At the GW (G0W0 from PBEsol) level, CaHfO2S [P4/mmm] shows a calculated smallest direct gap of 4.179 eV. At the WC level, RbAsF6 [R-3, rhombohedral] shows a calculated smallest direct gap of 5.221 eV. According to hybrid DFT (HSE06), Pb2HfTiO6 [Pmm2, orthorhombic] has a calculated smallest direct gap of 3.722 eV. At the WC level, BiTaO4 [I41/a, tetragonal] shows a calculated smallest direct gap of 3.493 eV. As measured, BiTaO4 (P-1) has a band gap of 3.06 eV (powder, UV-vis diffuse reflectance). At the DFT (PBE) level, MgCN2 [R-3m, rhombohedral] shows a calculated smallest direct gap of 4.638 eV. According to revPBE, alpha-NaFeO2-type SrHfN2 [R-3m] has a calculated smallest direct gap of 0.863 eV. According to DFT (r2SCAN), LuInTa2O8 [P2, monoclinic] (+3% biaxial strain parallel to (001), zero out-of-plane strain) has a calculated smallest direct gap of 4.061 eV. According to DFT (PBEsol), hexagonal WO3 [P6/mmm, hexagonal] has a calculated smallest direct gap of 1.313 eV. Experiment gives WO3 (P21/c) a smallest direct gap of 3.5 eV (direct optical gap, photoelectrochemical). At the HSE06@PBE level, ZrSiC2 [P3m1] shows a calculated smallest direct gap of 1.731 eV. At the vdW-DF-C09 level, cubic RbCdCl3 shows a calculated smallest direct gap of 2.312 eV. According to r²SCAN+rVV10, Sn2ZrPbO6 [P4/mmm, tetragonal] has a calculated smallest direct gap of 1.698 eV. At the GFN1-xTB (tight binding) level, SnSi4C5 [R3m, rhombohedral] shows a calculated smallest direct gap of 2.591 eV. At the hybrid DFT (HSE06) level, MgScSe2I [I-4m2, tetragonal] (shear strain of +2.25% between the [001] and [100] directions) shows a calculated smallest direct gap of 2.777 eV. At the PBE+D3 level, Al2SeS [P-6m2, hexagonal] shows a calculated smallest direct gap of 2.351 eV. According to DFT (PBEsol), InI [Cmcm, orthorhombic] has a calculated smallest direct gap of 1.238 eV. At the hybrid DFT (HSE06) level, InAlAsSb [Pmm2, orthorhombic] (under biaxial strain of -0.5% in the (001) plane) shows a calculated smallest direct gap of 0.592 eV. At the DFT (LDA) level, SiSn [P63mc, hexagonal] shows a calculated smallest direct gap of 0.310 eV. At the GLLB-SC level, a two-dimensional crystal of Hf2S3Se shows a calculated smallest direct gap of 2.037 eV. According to hybrid DFT (HSE06), BiVC2 [P63mc, hexagonal] has a calculated smallest direct gap of 0.730 eV. At the SCAN level, Na2TaNbO6 [R-3, rhombohedral] shows a calculated smallest direct gap of 2.757 eV. According to HSE06@PBE, SrCd2As2 [P-3m1, trigonal] has a calculated smallest direct gap of 0.914 eV. At the mBJ level, AlGe2TaO6 [Fm-3m] shows a calculated smallest direct gap of 2.881 eV. At the DFT (r2SCAN) level, LuYTa2O8 [C2, monoclinic] shows a calculated smallest direct gap of 4.791 eV. According to LDA (VWN), SbInSe2Te [R3m, rhombohedral] (remark: doubtful: the gap is so narrow that the bands may be crossed or inverted) has a calculated smallest direct gap of 0.253 eV.